Simulation summary

crystal & symmetry & case & functional & remark & result & observed \\
\hline
triclinic C$_{14}$H$_{14}$N$_{4}$O$_{6}$ & No. 2 & +1.5% uniaxial strain along [100] & r²SCAN+D3(BJ) & - & b lattice parameter 7.354 Å; length of lattice vector c 12.35 Å; crystallographic density D$_{x}$ 1.673 g/cm^3; average nearest-neighbour interatomic distance 1.135 Å; minimum first-shell coordination distance d$_{min}$ of O 1.239 Å; longest O–neighbour distance in the first coordination sphere 1.269 Å & C14H14N4O6 (P-1): a = 3.671, b = 7.603, c = 12.478 Å (single crystal, 100 K, single-crystal X-ray diffraction, on the paper's own axes) \\
trigonal ordered InTe$_{0.5}$Se$_{0.5}$ & No. 164 & - & evGW0@r²SCAN & - & calculated minimum vertical band gap 1.093 eV & - \\
Cu2GeSb2 & I-42d & - & GGA-PBEsol & - & E$_{form}$ 0.31 eV/atom & - \\
rhombohedral ScInSeTe$_{2}$ & No. 166 & R-3m order with 33% unlike pairs & r²SCAN+D3(BJ) & - & crystallographic density D$_{x}$ 5.677 g/cm^3; average nearest-neighbour interatomic distance 2.840 Å; lattice constant a 4.085 Å; length of lattice vector c 59.98 Å & - \\
tetragonal CaB$_{2}$Se$_{4}$ & No. 87 & - & rVV10 & - & hole eff. mass (directional harmonic avg.) 0.783 m₀ & - \\
orthorhombic Ti$_{3}$NbC$_{3}$ & No. 63 & - & DFT-LDA & - & D(E) averaged from about 0.4 eV below to about 0.4 eV above E$_{F}$ 0.397 states/eV per atom & - \\
Lu5Ru4In & P4/mmm & - & HSE & - & lowest zone-center optical phonon frequency (negative if imaginary) 38.88 cm^-1 & - \\
tetragonal LaAuGa$_{6}$ & No. 123 & - & PET-OMAD-S (machine-learned potential) & without LO-TO splitting & top zone-centre optical mode 248 cm^-1 & - \\
monoclinic P$_{4}$S$_{9}$ & No. 14 & -2% uniaxial strain along [100] & r²SCAN+D3(BJ) & - & lattice constant a 8.361 Å; b lattice parameter 12.81 Å; length of lattice vector c 13.09 Å; crystallographic density D$_{x}$ 2.131 g/cm^3; average nearest-neighbour interatomic distance 2.014 Å; minimum first-shell coordination distance d$_{min}$ of S 1.911 Å & P4S9 (P21/c): b = 12.637, c = 13.166 Å (X-ray diffraction, on the paper's own axes); unstrained P4S9 (phase not stated): density 2.08 g/cm³ \\
cubic AgTlVF$_{6}$ & No. 216 & - & GGA-PBEsol & - & spin polarization near the Fermi level 100 %; largest atomic spin magnetic moment 0.967 Bohr magnetons & - \\
triclinic C$_{10}$H$_{6}$Se$_{2}$ & No. 2 & - & TPSSh & - & calculated bandgap 3.02 eV & - \\
tetragonal InVO$_{4}$ & No. 88 & - & HSE & - & calculated minimum vertical band gap 3.347 eV; hole eff. mass (directional harmonic avg.) 1.767 m₀ & - \\
cubic Ba$_{2}$NiOsO$_{6}$ & No. 225 & - & SevenNet-0 (machine-learned potential) & - & atomic volume 13.6 Å³/atom & Ba2NiOsO6 (P-3m1): volume 13.36 Å³/atom (diffraction) \\
InGaS3 & P61 & +1% biaxial strain in the (0001) plane & HSE & - & calculated bandgap 3.22 eV & unstrained InGaS3 (P61): band gap 2.73 eV (imaging spectroscopic ellipsometry) \\
monoclinic Ba$_{5}$SnS$_{6}$ & No. 12 & - & PET-OMat-S (machine-learned potential) & - & lowest zone-center optical phonon frequency (negative if imaginary) -46.99 cm^-1 & - \\
orthorhombic Ag$_{2}$FeGeSe$_{4}$ & No. 31 & - & PET-OMat-S (machine-learned potential) & not the ground state & E$_{form}$ -0.17 eV/atom & Ag2FeGeSe4 (phase not stated): formation enthalpy -228.7 kJ/mol, or -0.2963 eV/atom (298 K, first of two phase regions, EMF of galvanic cells) \\
tetragonal MgSc$_{2}$Se$_{4}$ & No. 82 & - & r²SCAN & - & CBM effective mass 1.30 m₀ & - \\
rhombohedral LaH$_{2}$Br & No. 166 & - & r²SCAN+D3(BJ) & - & atomic volume 18.5 Å³/atom & - \\
orthorhombic CO$_{2}$ & No. 60 & - & rev-vdW-DF2 & - & CBM effective mass 0.73 m₀ & - \\
tetragonal ZnRhSi$_{2}$ & No. 129 & - & PET-OMAD-S (machine-learned potential) & - & bulk elastic modulus 140 GPa & - \\
rhombohedral ordered AlP$_{0.8}$As$_{0.2}$ & No. 166 & - & HSE12s & - & D(E) averaged from about 0.2 eV below to about 0.2 eV above E$_{F}$ 0.210 states/eV per atom & - \\
rhombohedral CsBiTe$_{2}$ & No. 160 & - & GGA-PBEsol & - & atomic volume 39.7 Å³/atom & - \\
orthorhombic YbI$_{2}$ & No. 58 & - & HSE & - & lattice constant a 7.135 Å; b lattice parameter 7.523 Å; length of lattice vector c 4.609 Å; crystallographic density D$_{x}$ 5.731 g/cm^3; average nearest-neighbour interatomic distance 3.111 Å; minimum first-shell coordination distance d$_{min}$ of I 3.111 Å & YbI2 (hexagonal, P-3m1): density 5.8 g/cm³ \\
monoclinic MoPd$_{6}$Au$_{2}$ & No. 12 & - & HSE12s & - & D(E) averaged from about 0.2 eV below to about 0.2 eV above E$_{F}$ 0.553 states/eV per atom & - \\